DFT (PBEsol) run on hafnium zirconate (HfZrO4) (space group I41/a, no. 88) (remark: without LO-TO splitting) finished: highest zone-center phonon frequency = 694 cm-1
PET-MAD-S 1.6+D3(BJ) (machine-learned potential) run on ScSbSeTe2 (space group Cm) (remark: without LO-TO splitting) finished: highest zone-center phonon frequency = 246 cm-1
SevenNet-0 (machine-learned potential) run on Pb2NbTiO6 (space group I4mm, no. 107) (remark: without LO-TO splitting) finished: highest zone-center phonon frequency = 650 cm-1
BLYP run on CdSiMoO6 (space group P312, no. 149) (remark: without LO-TO splitting) finished: highest zone-center phonon frequency = 749 cm-1
DFT (PBEsol) run on B1 vanadium monocarbide (remark: without LO-TO splitting) finished: highest zone-center phonon frequency = 573 cm-1
DFT-LDA run on 3R-MoSe2 (space group R3m), -3% biaxial strain in the (0001) plane, other dimensions held (remark: without LO-TO splitting) finished: highest zone-center phonon frequency = 360 cm-1; vs experimental value: MoSe2 (2H, P63/mmc): highest zone-centre phonon = 353 cm⁻¹ (few layers, film, 2 layers, 300 K, confocal Raman)
DFT (PBEsol) run on c-boron monoarsenide (remark: without LO-TO splitting) finished: highest zone-center phonon frequency = 693 cm-1; vs experimental value: highest zone-centre phonon = 697.7 cm⁻¹ (zinc blende, single crystal, Raman spectroscopy)
PET-OMat-S (machine-learned potential) run on TiRh (space group Pm-3m, no. 221), on the lattice of FeRh (remark: without LO-TO splitting) finished: highest zone-center phonon frequency = 252 cm-1
DFT (PBEsol) run on cubic boron monophosphide, +3% biaxial strain in the (001) plane (remark: without LO-TO splitting) finished: highest zone-center phonon frequency = 776 cm-1; vs experimental value: unstrained BP (zinc blende, F-43m): highest zone-centre phonon = 794 cm⁻¹ (300 K, Raman scattering)
DFT (PBEsol) run on α-cristobalite silicon dioxide, +2.4% uniaxial strain along [100] (remark: without LO-TO splitting) finished: highest zone-center phonon frequency = 1198 cm-1; vs experimental value: unstrained SiO2 (P41212): highest zone-centre phonon = 1196 cm⁻¹ (powder, infrared spectroscopy)
MACE-MPA-0 (machine-learned potential) run on Cu4AlGa3O8 (space group P-3m1, no. 164) (remark: without LO-TO splitting) finished: highest zone-center phonon frequency = 717 cm-1
SevenNet-0 (machine-learned potential) run on YGaN2 (space group P-4m2) (remark: without LO-TO splitting) finished: highest zone-center phonon frequency = 510 cm-1
DFT (PBE) run on ZrTi7N4 (space group Amm2, no. 38), -2% uniaxial strain along [001] (remark: without LO-TO splitting) finished: highest zone-center phonon frequency = 654 cm-1
DFT-LDA run on Al3InP4 (space group P-43m, no. 215) (remark: without LO-TO splitting) finished: highest zone-center phonon frequency = 431 cm-1
SevenNet-l3i5 (machine-learned potential) run on K2AuCl3 (space group P-3m1) (remark: without LO-TO splitting) finished: highest zone-center phonon frequency = 191 cm-1
DFT-LDA run on InGaSe2 (space group R3m, no. 160) (remark: without LO-TO splitting) finished: highest zone-center phonon frequency = 272 cm-1
DFT-LDA run on β-H2CdO2, -1.5% uniaxial strain along [0001] (remark: without LO-TO splitting) finished: highest zone-center phonon frequency = 3545 cm-1; vs experimental value: unstrained H2CdO2 (P-3m1): highest zone-centre phonon = 3607 cm⁻¹ (powder, infrared absorption)
PET-OMat-S (machine-learned potential) run on ScBiTi2O6 (space group P4/mmm) (remark: without LO-TO splitting) finished: highest zone-center phonon frequency = 742 cm-1
DFT (PBEsol) run on lead zirconate titanate 50/50 (Pb2ZrTiO6) (space group I4mm, no. 107), +0.8% uniaxial strain along [001] (remark: without LO-TO splitting) finished: highest zone-center phonon frequency = 798 cm-1
DFT (PBEsol) run on TiNbCN (space group P4/mmm, no. 123), on the lattice of HfNbCN (remark: without LO-TO splitting) finished: highest zone-center phonon frequency = 526 cm-1
SevenNet-0+D3(BJ) (machine-learned potential) run on SnGeSi2O8 (space group Cmm2, no. 35) (remark: without LO-TO splitting) finished: highest zone-center phonon frequency = 871 cm-1
PET-OMAD-S (machine-learned potential) run on germanium carbide (GeC) (space group P63mc, no. 186), on the lattice of SiC (remark: without LO-TO splitting) finished: highest zone-center phonon frequency = 903 cm-1
DFT (PBEsol) run on Hf3TiO8 (space group Cmmm, no. 65) (remark: without LO-TO splitting) finished: highest zone-center phonon frequency = 702 cm-1
DFT (PBEsol) run on wurtzite indium(III) nitride, +1% biaxial strain in the (0001) plane (remark: without LO-TO splitting) finished: highest zone-center phonon frequency = 550 cm-1; vs experimental value: InN (F-43m): highest zone-centre phonon = 457 cm⁻¹ (film, Raman scattering)